Computed values

With DFT (r2SCAN), we obtain for B2 MgAg (space group Pm-3m) (at 5 GPa) (remark: without LO-TO splitting) a highest-frequency Γ mode without LO–TO splitting of 230 cm-1. With DFT (PBEsol), we obtain for InAl2Sb3 (space group P3m1) (remark: without LO-TO splitting) a highest-frequency Γ mode without LO–TO splitting of 317 cm-1. Calculations on Ba$_2$N (space group R$\bar{3}$m) (+3% (0001) biaxial strain) with optB88-vdW (remark: without LO-TO splitting) yield a highest-frequency Γ mode without LO–TO splitting of 302 cm-1. Calculations on Ti2RuMo (space group P4/mmm) with DFT (LDA) (remark: without LO-TO splitting) yield a highest-frequency Γ mode without LO–TO splitting of 338 cm-1. With DFT (r2SCAN), we obtain for VTaC$_2$ (space group P$\bar{6}$m2) (remark: without LO-TO splitting) a highest-frequency Γ mode without LO–TO splitting of 682 cm-1. With DFT (PBEsol), we obtain for PbSr$_2$O$_3$ (space group Immm) (remark: without LO-TO splitting) a highest-frequency Γ mode without LO–TO splitting of 488 cm-1. With DFT (PBEsol), we obtain for perovskite CaCsF$_3$ (at 6 gigapascals) (remark: without LO-TO splitting) a highest-frequency Γ mode without LO–TO splitting of 457 cm-1. With DFT (r2SCAN), we obtain for ZrHfBSi (space group P4/mmm) (remark: without LO-TO splitting) a highest-frequency Γ mode without LO–TO splitting of 442 cm-1. With DFT (PBEsol), we obtain for TaAg3 (space group Pm-3m) (remark: without LO-TO splitting) a highest-frequency Γ mode without LO–TO splitting of 140 cm-1. With DFT (PBEsol), we obtain for anduoite (RuAs$_2$) (-1.5% (100) biaxial strain) (remark: without LO-TO splitting) a highest-frequency Γ mode without LO–TO splitting of 314 cm-1. Calculations on Al$_2$InP$_2$N (space group I$\bar{4}$m2) with DFT (PBEsol) (remark: without LO-TO splitting) yield a highest-frequency Γ mode without LO–TO splitting of 484 cm-1. Calculations on gamma-MoC (at 5 gigapascals) with DFT (PBEsol) (remark: without LO-TO splitting) yield a highest-frequency Γ mode without LO–TO splitting of 621 cm-1. With PET-OMat-S (machine-learned potential), we obtain for SnAgPd$_2$ (space group P$\bar{6}$m2) (remark: without LO-TO splitting) a highest-frequency Γ mode without LO–TO splitting of 184 cm-1. Calculations on akimotoite (MgSiO$_3$) with DFT (PBEsol) (remark: without LO-TO splitting) yield a highest-frequency Γ mode without LO–TO splitting of 776 cm-1. As measured, MgSiO3 (R-3) has a highest zone-centre phonon of 802 cm⁻¹ (powder, 293 K, Raman spectroscopy). With PET-OMAD-S (machine-learned potential), we obtain for alpha′-InAg$_3$ (space group Pm$\bar{3}$m) (remark: without LO-TO splitting) a highest-frequency Γ mode without LO–TO splitting of 157 cm-1. Calculations on CoB (space group Pnma) with PET-OMAD-S (machine-learned potential) (remark: without LO-TO splitting) yield a highest-frequency Γ mode without LO–TO splitting of 717 cm-1. Calculations on TaAlC$_2$ (space group R$\bar{3}$m) with DFT (r2SCAN) (remark: without LO-TO splitting) yield a highest-frequency Γ mode without LO–TO splitting of 761 cm-1. Calculations on GaSb-I with PET-OMAD-S (machine-learned potential) (remark: without LO-TO splitting) yield a highest-frequency Γ mode without LO–TO splitting of 214 cm-1. As measured, it has a highest zone-centre phonon of 226 cm⁻¹ (by Raman scattering, on a bulk sample). Calculations on hcp Sc (space group P63/mmc) (-3% uniaxial strain along [0001]) with DFT (PBEsol) (remark: without LO-TO splitting) yield a highest-frequency Γ mode without LO–TO splitting of 260 cm-1. Experimentally, unstrained Sc (P63/mmc) has a highest zone-centre phonon of 230.5 cm⁻¹ (inelastic neutron scattering). Calculations on wurtzite AlN (space group P6$_3$mc) (-1.5% [1$\bar{1}$00] uniaxial strain) with DFT (PBEsol) (remark: without LO-TO splitting) yield a highest-frequency Γ mode without LO–TO splitting of 720 cm-1. Experiment gives AlN (F-43m) a highest zone-centre phonon of 646 cm⁻¹ (film, infrared spectroscopic ellipsometry). Calculations on Nb2ZrTiN4 (space group P4mm) with SevenNet-l3i5 (machine-learned potential) (remark: without LO-TO splitting) yield a highest-frequency Γ mode without LO–TO splitting of 622 cm-1. Calculations on B2 RuGa (space group Pm-3m) (+2% biaxial strain in the (110) plane, other dimensions held) with DFT (PBEsol) (remark: without LO-TO splitting) yield a highest-frequency Γ mode without LO–TO splitting of 213 cm-1. Calculations on TaWGe$_2$Si$_2$ (space group P4/mmm) with DFT (PBEsol) (remark: without LO-TO splitting) yield a highest-frequency Γ mode without LO–TO splitting of 405 cm-1. Calculations on RuPtAgTi (space group F-43m) with DFT (PBEsol) (remark: without LO-TO splitting) yield a highest-frequency Γ mode without LO–TO splitting of 200 cm-1. With DFT (PBEsol), we obtain for zinc-blende GaP (at 4 gigapascals) (remark: without LO-TO splitting) a highest-frequency Γ mode without LO–TO splitting of 376 cm-1. In the lab, GaP (zinc blende, F-43m) at ambient pressure shows a highest zone-centre phonon of 367 cm⁻¹ (Raman spectroscopy). With DFT (PBEsol), we obtain for ordered Ga$_{0.25}$Al$_{0.75}$N (space group P$\bar{4}$m2) (remark: without LO-TO splitting) a highest-frequency Γ mode without LO–TO splitting of 815 cm-1. Calculations on fluorite-type Al$_2$Pt (space group Fm$\bar{3}$m) (at 1.5 gigapascals) with PET-OMat-S (machine-learned potential) (remark: without LO-TO splitting) yield a highest-frequency Γ mode without LO–TO splitting of 275 cm-1. Calculations on alpha-Ti (space group P6$_3$/mmc) (-1.6% (0001) biaxial strain) with DFT (PBEsol) (remark: without LO-TO splitting) yield a highest-frequency Γ mode without LO–TO splitting of 197 cm-1. Calculations on NbZrC$_2$ (space group P$\bar{3}$m1) with DFT (PBEsol) (remark: without LO-TO splitting) yield a highest-frequency Γ mode without LO–TO splitting of 616 cm-1. With DFT (PBE), we obtain for rock-salt RbF (space group Fm-3m) (remark: without LO-TO splitting) a highest-frequency Γ mode without LO–TO splitting of 132 cm-1. Measurements on it find a highest zone-centre phonon of 156 cm⁻¹ (far-infrared reflection). Calculations on GaTlPAs (space group R3m) with DFT (PBEsol) (remark: without LO-TO splitting) yield a highest-frequency Γ mode without LO–TO splitting of 331 cm-1. Calculations on RuMoNbC (space group P$\bar{6}$m2) with PET-MAD-S 1.6 (machine-learned potential) (remark: without LO-TO splitting) yield a highest-frequency Γ mode without LO–TO splitting of 640 cm-1.